1. La₂Co₁₇ (space group #166): PBEsol energy of formation -0.01 eV/atom
2. CaTaNO2 (space group I4/mcm): HSE06 calculated smallest direct gap 2.430 eV; vs experimental value: CaTaNO2 (orthorhombic perovskite, Pnma): band gap = 2.4 eV (powder, diffuse reflectance)